Computed values

Au3SbSe4 (P-43m) was studied in r2SCAN meta-GGA (remark: without LO-TO splitting), where its ω<sub>max</sub>(Γ) equals 147 1/cm.

AgCuCdSiTe<sub>4</sub> (#82) was studied in HSE06 hybrid DFT (remark: without LO-TO splitting), where its ω<sub>max</sub>(Γ) equals 361 1/cm.

Within HSE06 hybrid DFT, the zinc rhodium nickel carbide ZnRh<sub>2</sub>NiC (#123) is found to have a V/N of 11.9 A^3/atom.

Within r2SCAN meta-GGA, the lithium oxide LiO (#136) (-0.8% [100] uniaxial strain) (remark: without LO-TO splitting) is found to have an ω<sub>max</sub>(Γ) of 876 1/cm. Experiment gives unstrained LiO (P63/mmc) a highest zone-centre phonon of 788 cm⁻¹ (powder, Raman).

the rubidium scandium chloride Rb<sub>2</sub>ScCl<sub>5</sub> (#123) was studied in WC (remark: doubtful), where its hole effective mass m<sub>h</sub>* harmonically averaged over directions equals 1.528 mₑ.

InGa2NAs2 (Imm2) (+3.38% shear strain between [100] and [001]) was studied in r2SCAN meta-GGA, where its mean NN distance equals 2.274 angstrom, its shortest center-to-vertex distance in the N coordination polyhedron equals 2.099 angstrom and its longest N–neighbour distance in the first coordination sphere equals 2.241 angstrom.

Within MACE-MPA-0 (machine-learned potential), ordered NbNiSi<sub>0.25</sub>Ge<sub>0.75</sub> (#107) is found to have a V/N of 14.4 A^3/atom.

Cs<sub>2</sub>TeF<sub>4</sub>Cl<sub>2</sub> (#139) was studied in optB88-vdW, where its formation energy equals -2.30 eV per atom.

Within r2SCAN+D3(BJ), Pd<sub>3</sub>TeSe<sub>5</sub> (#146) (remark: without LO-TO splitting) is found to have an ω<sub>max</sub>(Γ) of 221 1/cm.

Within DFT (PBEsol), the beryllium copper fluoride BeCuF<sub>4</sub> (#14) is found to have a formation energy of -2.19 eV per atom.

4H-SnS2 (P63mc) (-1% biaxial strain in the (0001) plane) was studied in r2SCAN+D3(BJ), where its lattice constant a equals 3.622 angstrom, its lattice constant c equals 11.99 angstrom, its volumetric mass density equals 4.458 g/cm^3, its mean NN distance equals 2.559 angstrom, its shortest center-to-vertex distance in the S coordination polyhedron equals 2.558 angstrom and its longest S–neighbour distance in the first coordination sphere equals 2.559 angstrom. Experimentally, unstrained SnS2 (berndtite-4H, P63mc) has a = 3.65, c = 11.8 Å. Experimentally, unstrained SnS2 (α) has a density of 4.5 g/cm³.

Within PET-OMat-S (machine-learned potential), MgGeN<sub>2</sub> (#122) is found to have a lowest zone-center optical phonon frequency (negative if imaginary) of 245.3 1/cm, an average lattice thermal conductivity at 300 K of 51.80 W m-1 K-1, an in-plane (⊥ c) lattice thermal conductivity at 300 K of 51.95 W m-1 K-1, a phonon thermal conductivity along the c-axis at 300 K of 51.50 W m-1 K-1 and a mean κ<sub>lat</sub> of the monoisotopic crystal at T = 300 K of 57.10 W m-1 K-1.